Calculated properties

crystal, space group, case, experiment, theory, remark, result
Y5RhAu4, P4/mmm, "(110) facet, 10.0 Å film", -, HSE, -, calculated energy gap 0.00 eV
Fe2PdNi, I4/mmm, "(100) facet, 7.2 Å film", -, HSE, -, calculated energy gap 0.00 eV
Mo3VS4Se4, Imm2, -, -, GFN1-xTB (tight binding), doubtful: it relaxed to a cell whose proportions differ from the given one's by over 8%, "near-Fermi-level density of states (DOS, window half-width ≈ 0.4 eV) 0.538 states/eV per atom"
Mg5MnS6, C2/m, -, -, PBEsol+DMFT, -, max. long-lived d moment (PM state) 4.812 μ_B; largest unscreened (instantaneous) d-shell local moment 4.831 μ_B
Sc10Ga3Sb3, P-62m, "neutral Sc antisite on the Sb site, 32-atom cell, from the pure elements", -, PET-OMat-S (machine-learned potential), -, formation enthalpy 3.51 eV
CoPdAs6, C2/m, "(100) facet, 8.4 Å film", -, r²SCAN, doubtful: it includes the strain energy of another functional's geometry, surface formation energy 0.88 J m⁻²
U2N2Te, I4/mmm, "(101) facet, 11.0 Å film", -, mBEEF, -, E_vac − E_F 2.62 eV
Co7Pt3, C2/m, -, -, MEAM (force field), without LO-TO splitting, top zone-centre optical mode 238 cm⁻¹
Cu2AsSe2S, Cmc21, "(010) facet, 11.0 Å film", -, r²SCAN, -, "near-Fermi-level density of states (DOS, window half-width ≈ 0.2 eV) 0.553 states/eV per atom"
Pb2CdS3, Immm, "(100) surface, 8.0 Å film", -, WC, -, valence band maximum below the vacuum level 4.68 eV
Nd2O2S, P-3m1, -, band gap 4.28 eV (optical band gap), sX-LDA, -, calculated energy gap 3.58 eV
PtNi6Zn2, C2/m, "(100) surface, 15.1 Å film", -, GGA-PBEsol, -, magnetization M 0.27 μB per atom
TiNbCSn, P-6m2, "Ga-for-Sn substitution (next to 6 Nb and 6 Sn), 1 in 8", -, r²SCAN, -, "near-Fermi-level density of states (DOS, window half-width ≈ 0.4 eV) 0.481 states/eV per atom"
Eu, P63/mmc, -, -, MS-PBEl, -, magnetization M 8.09 μB per atom
tetragonal AgTaO3, -, "(101) facet, 4.8 Å film", -, r²SCAN, "doubtful: the cells may differ in a second way, such as a distortion that only some of them made, so their differences needn't come from the stated change", electron affinity 3.85 eV
LiYPo2, R-3m, -, -, HSE, -, m_e* 0.37 m_e
TiRuIrSn, I-4m2, "neutral Ir-on-Ru antisite, 32-atom cell, from the pure elements", -, PET-OMat-S (machine-learned potential), -, formation enthalpy -0.13 eV
PdZnF6, R-3, -, volume 12.10 Å³/atom (diffraction), r²SCAN, -, mean atomic volume 12.1 Å3/atom
ScTe3, Cmcm, "freestanding sheet, 1 layer", -, rVV10, -, formation energy from the elements -0.58 eV atom⁻¹
Zn7Al, C2/m, -, -, BLYP, -, "near-Fermi-level density of states (DOS, window half-width ≈ 0.4 eV) 0.325 states/eV per atom"
Mg2Ta4Se3S5, Pm, -, -, r²SCAN, -, m_e* 0.69 m_e
La3Pt4Zn4, Immm, -, -, BEEF-vdW, -, "near-Fermi-level density of states (DOS, window half-width ≈ 0.4 eV) 0.516 states/eV per atom"
Ta5Cu, P-1, -, -, AM05, -, calculated energy gap 0.00 eV
Mn3Sn, P63/mmc, "(10-10) facet, 4.6 Å film", -, r²SCAN, doubtful, surface formation energy 1.02 J m⁻²